1. Gd2S2Te (P-3m1), constrained to the Ac2S2Te lattice: SOGGA largest spin moment on one atom 6.769 μB
2. Ta2VScO8 (P2), (001) biaxial strain, ε = -1.5%: SCAN+rVV10 largest spin moment on one atom 1.820 μB
3. CrNa3Br6 (P-31c): r2SCAN+rVV10 largest spin moment on one atom 2.872 μB
4. C10H10FeN4O10 (P-1), pressure: 1.5 GPa: LDA+U largest spin moment on one atom 3.669 μB
5. WCoY2O6 (R-3): HSEsol largest spin moment on one atom 2.031 μB
6. CmO2 (Fm-3m), (111) in-plane biaxial strain of -1.5%, no out-of-plane cell relaxation: PBEsol largest spin moment on one atom 6.011 μB, energy relative to the unstrained cell 8.355 meV/atom, mean in-plane stress, positive in tension -6.732 GPa
7. CrBO4 (I-4): r2SCAN largest spin moment on one atom 1.053 μB, median energy of the optical transitions 4.593 eV
8. LiFeHfSnO6 (R3): HSEsol (remark: not the ground state) largest spin moment on one atom 4.233 μB
9. Cs5CoSeO2 (P4/mmm): PBEsol+SOC largest spin moment on one atom 1.713 μB, largest orbital moment on one atom, in size 0.029 μB
10. NiVLa2O6 (R-3), (0001) biaxial strain, ε = -0.5%: r2SCAN (remark: not the ground state) largest spin moment on one atom 1.618 μB, energy relative to the unstrained cell 0.751 meV/atom, mean in-plane stress, positive in tension -1.747 GPa
11. CrAsSe4 (C2/m), spins up-up-down: rev-vdW-DF2 largest spin moment on one atom 2.328 μB, energy relative to the parallel start 90.46 meV per Cr atom, density of states within about 0.4 eV of the Fermi level 0.609 states/eV per atom, spin polarisation near the Fermi level 7.51 %
12. NiLa2O4 (I4/mmm): r2SCAN+rVV10 largest spin moment on one atom 1.538 μB; vs observed: NiLa2O4 (phase not stated): ordered moment 1.68 μB (for Ni, neutron diffraction)
13. VPbS3 (Cmc2_1), alternating spin-up and spin-down (001) planes: PBEsol largest spin moment on one atom 0.695 μB, energy relative to the ferromagnetic start 15.20 meV per V atom
14. CuMoO4 (Cmcm), +2.4% uniaxial strain along [100]: PBEsol+SOC largest spin moment on one atom 0.607 μB, largest orbital moment on one atom, in size 0.127 μB
15. NiMnGe (P6_3/mmc), parallel spin alignment: PBEsol largest spin moment on one atom 2.580 μB, density of states within about 0.4 eV of the Fermi level 0.695 states/eV per atom, spin polarisation near the Fermi level -17.42 %
16. PtCrF6 (P-1), alternating spin-up and spin-down (100) planes: r2SCAN largest spin moment on one atom 2.836 μB
17. SnCoFeCuGe (Pmma), uudd state: r2SCAN largest spin moment on one atom 2.441 μB
18. hexagonal gadolinium oxide (P-3m1), [11-20]–[1-100] shear strain: +5.4%: r2SCAN largest spin moment on one atom 6.752 μB, energy relative to the unstrained cell 6.719 meV/atom, shear stress 2.837 GPa
19. RuSrBa2S6 (I4/m), pressure: 1.5 GPa: HSE06 largest spin moment on one atom 0.001 μB
20. PdCo2SiO4 (Fmm2), (001) in-plane biaxial strain of +3%, no out-of-plane cell relaxation: LDA+U largest spin moment on one atom 2.625 μB
21. H4CuO2F2 (C2/m): HSE12s largest spin moment on one atom 0.856 μB; vs observed: ordered moment 0.8 μB (for Cu, neutron diffraction)
22. cesium vanadium trichloride (P6_3/mmc), (0001) biaxial strain, ε = +1.5%: PBEsol+U (remark: doubtful: the run may have ended in a false, metastable or unconverged electronic or spin state) largest spin moment on one atom 2.040 μB; vs observed: unstrained CsVCl3 (CsNiCl3 type, P63/mmc): ordered moment 1.9 μB (single crystal, for V, extrapolated to 0 K)
23. NpH3 (P-3m1), +3.6% biaxial strain in the (0001) plane: HSE12 (remark: doubtful: the result may have an error that comes from the set-up or the analysis) largest spin moment on one atom 2.917 μB
24. CoB2SnO6 (R-3): HSE06 largest spin moment on one atom 2.753 μB
25. CrAsS4 (C2/m), initially C2/m, polymorph 1: TASK largest spin moment on one atom 3.271 μB
26. HoSb2O4Cl (P4/mmm): revPBE0 largest spin moment on one atom 3.957 μB
27. Pt2VSe5Te (P3m1): HISS largest spin moment on one atom 2.003 μB
28. Fe3Sn (P63/mmc), +1% uniaxial strain along [1-100], other dimensions held: HISS (remark: doubtful: the cells may be in different spin or electronic states, so their differences needn't come from the stated change) largest spin moment on one atom 3.018 μB; vs observed: unstrained Fe3Sn (P63/mmc): ordered moment 2.2 μB (for Fe, saturation magnetisation)
29. Nb2CoLaO7Br (P4/mmm), (001) biaxial strain, ε = +1.5%: HSEsol largest spin moment on one atom 2.693 μB
30. VCsAs2O7 (C2), (010) biaxial strain, ε = +1.5%: r2SCAN largest spin moment on one atom 1.855 μB, energy relative to the unstrained cell 1.273 meV/atom, mean in-plane stress, positive in tension 0.915 GPa
31. neptunium trichloride (P6_3/m), +1.5% strain along [0001], no Poisson relaxation: MS0 largest spin moment on one atom 3.975 μB, energy relative to the unstrained cell 0.863 meV/atom, uniaxial stress, positive in tension 1.027 GPa
32. VPt2S6 (R-3), spins alternating (0001) planes: HISS (remark: doubtful: the run may have ended in a false, metastable or unconverged electronic or spin state) largest spin moment on one atom 1.807 μB